DFT results

At the PBEsol level, CsHO [Cmc2_1] ((001) plane strained biaxially by +1.5%) shows a theoretical band gap of 3.8 eV.
According to r2SCAN, Mg3Y2Zr [P4/mmm] has a theoretical band gap of 0.0 eV.
At the r2SCAN+rVV10 level, La2Pt2Al [Immm] (cell parameters taken from La2Ni2Al) shows a theoretical band gap of 0.0 eV.
According to HSE12, Ag2In2SeS3 [C2] (+1.5% biaxial strain in the (001) plane) has a theoretical band gap of 1.7 eV.
At the vdW-DF-C09 level, ZnNi [R-3m] shows a theoretical band gap of 0.0 eV.
According to HSE06, CaNbOsGa [F-43m] has a theoretical band gap of 1.4 eV.
According to r2SCAN, IrSi2 [Fm-3m] has a theoretical band gap of 0.0 eV.
At the CAM-B3LYP level, AlBAs2 [R3m] shows a theoretical band gap of 4.1 eV.
At the evGW0@r2SCAN level, pentalithium aluminate [P2/m] shows a theoretical band gap of 8.4 eV.
At the rVV10 level, ZrTaSnSe6 [P3m1] shows a theoretical band gap of 0.0 eV.
According to r2SCAN+D3(BJ), CsRb2TaTe4 [I-42m] has a theoretical band gap of 1.6 eV.
At the MGGAC level, B2Cl3I3 [Pm] (P = 3 GPa) shows a theoretical band gap of 3.4 eV.
At the r2SCAN level, PbGe5SiC [Pmm2] shows a theoretical band gap of 0.0 eV.
At the r2SCAN+D3(BJ) level, CdI2-type hafnium disulfide (uniaxial strain ε = +1.5% along [11-20]) shows a theoretical band gap of 1.4 eV. Experiment gives unstrained HfS2 (P-3m1) a band gap of 1.7 eV.
According to HISS+SOC, Sr2AlO3H [I4mm] ((110) plane strained biaxially by -1.5%) has a theoretical band gap of 6.1 eV.
According to PBEsol, Au3Zn [Cmmm] (cell parameters taken from Au3Ag) has a theoretical band gap of 0.0 eV.
According to HSE06, Na2ZrBr6 [Fm-3m] has a theoretical band gap of 3.6 eV.
At the HSE03 level, LaAuNiZn [R3m] shows a theoretical band gap of 0.0 eV.
According to HISS, Hf3PtAl3Si2 [P-62m] has a theoretical band gap of 0.0 eV.
According to PBEsol, BaSrAuZn [R3m] has a theoretical band gap of 0.0 eV.
According to HSE06, BaYCuSe3 [Cmcm] ((001)-plane biaxial strain: -3%, cell clamped out of plane) has a theoretical band gap of 1.6 eV.
At the WC level, FrCs3Br4 [Cmmm] shows a theoretical band gap of 4.2 eV.
According to HSE06, CsKAgSb [Ama2] has a theoretical band gap of 1.7 eV.
At the HSE06 level, CdRuPdIn [F-43m] (on the lattice of MgRuPdIn) shows a theoretical band gap of 0.0 eV.
According to HSE06, wurtzite gallium arsenide [P6_3mc] has a theoretical band gap of 1.3 eV. In experiments on GaAs (cubic, F-43m), the band gap is 1.4 eV (298 K).
According to evGW0@r2SCAN, SrCaAuSb [F-43m] has a theoretical band gap of 0.8 eV.
According to PBEsol, LuTaN2O [Fmm2] has a theoretical band gap of 1.3 eV.
According to HSE12s, NiAs-type titanium arsenide has a theoretical band gap of 0.0 eV.
According to HSE06, Mg5CdZn4Sn2 [I4/mmm] ((001) plane strained biaxially by +1.6%) has a theoretical band gap of 0.0 eV.
According to HSE06, chalcopyrite CuBSe2 (uniaxial strain ε = -3% along [110]) has a theoretical band gap of 2.5 eV.
At the HISS level, VMo4 [R-3m] shows a theoretical band gap of 0.0 eV.
At the optB88-vdW level, InGaSbAs [Cc] shows a theoretical band gap of 0.0 eV.